DFT results

indium nitride In2N [P63mc, #186] by PET-OMAD-S (machine-learned potential) => cell volume per atom 17.2 Å³ per atom
Mo-Sn compound Mo3Sn [P4/mmm, #123] by N12 => cell volume per atom 16.5 Å³ per atom
AgCd2GaS4 [I-42m] by PBEsol => incompressibility 66 GPa
InGaZnO4 (IGZO) [R3m, #160] by GW (G₀W₀@r2SCAN) => calculated band gap 3.09 eV [experiment: InGaZnO4 (R-3m): band gap 3.27 eV (powder, optical gap)]
Hf-Ir-Al compound HfIr5Al4 [P4/mmm, #123] by r²SCAN => density of electronic states g(E) within roughly 0.2 eV on either side of the Fermi level 0.188 states/eV per atom
ScGe2 (scandium digermanide) [Cmcm, #63], -1% biaxial strain parallel to (001) by PBEsol => density of electronic states g(E) within roughly 0.2 eV on either side of the Fermi level 0.370 states/eV per atom, ΔE vs. the undeformed cell 1.931 meV/atom, average in-plane normal stress (+ tensile, − compressive) -1.794 GPa
lead nickel tin oxide PbNi2Sn2O7 [I4/mmm, #139], lattice parameters set to BaNi2Sn2O7 values by LDA => net magnetization 0.30 μB per atom
TiTaS3Se [P3m1], on the lattice of HfTaS3Se by rVV10 (remark: without LO-TO splitting) => maximum zone-center phonon frequency (no LO-TO splitting) 332 cm-1
Ba-La-Zn-In compound BaLaZnIn3 [P3m1, #156] by r²SCAN (remark: doubtful: the cell and its end members may not have kept one structure) => energy of mixing ΔE_mix (reference states: BaLaZn4 and BaLaIn4, both in space group P6/mmm) -62.39 meV/atom
Ca3SiO5 (tricalcium silicate) [P-43m, #215] by MACE-MPA-0+D3(BJ) (machine-learned potential) => Voigt–Reuss–Hill shear modulus 45.31 GPa, Hill-averaged Young's modulus 119.5 GPa, single-crystal elastic constant C11 150.0 GPa, single-crystal elastic constant C12 90.00 GPa, single-crystal elastic constant C44 59.76 GPa, Poisson's ratio ν_H in the Hill approximation 0.319 [experiment: Ca3SiO5 (phase not stated): Young's modulus 135 GPa]
ordered Rb0.5Na0.5MgAs [P4mm, #99] by PBEsol (remark: doubtful) => ε_∞ (isotropic average) 7.694, mean long-wavelength refractive index 2.774
YMoB4 [P6/mmm] by optB88-vdW (remark: doubtful: it includes the strain energy of another functional's geometry) => formation energy from the elements -0.53 eV/atom
cadmium zinc mercury selenide Cd4ZnHgSe6 [P1, #1] by PBEsol => speed of sound (shear waves, polycrystal) 1.667 km/s, Debye temperature from elastic wave velocities 185.8 K
Zr3CN [R32] by LDA => density of electronic states g(E) within roughly 0.2 eV on either side of the Fermi level 0.777 states/eV per atom
Ca-Pd-Sn compound Ca2PdSn [P4/mmm, #123] by rev-vdW-DF2 (remark: doubtful: it includes the strain energy of another functional's geometry) => formation energy from the elements -0.70 eV/atom
CaAu2AgZn2 [P-3m1] by HSE06 => incompressibility 65 GPa